[r2SCAN+rVV10] WMoCo6 (space group P-6m2): magnetic moment per atom = 0.45 Bohr magnetons per atom
[AM05] MnFeCo3Pd3 (space group P4mm), constrained to the MnFeCo3Ni3 lattice: magnetic moment per atom = 0.98 Bohr magnetons per atom
[LDA (VWN)] C14 HfFe2, 10 GPa: magnetic moment per atom = 0.72 Bohr magnetons per atom; vs experiment: HfFe2 (Fd-3m) at ambient pressure: saturation moment per atom = 1.12 μB (4.2 K, saturation magnetization)
[PBE+U] LiCu2CoF7 (space group C2/c): magnetic moment per atom = 0.46 Bohr magnetons per atom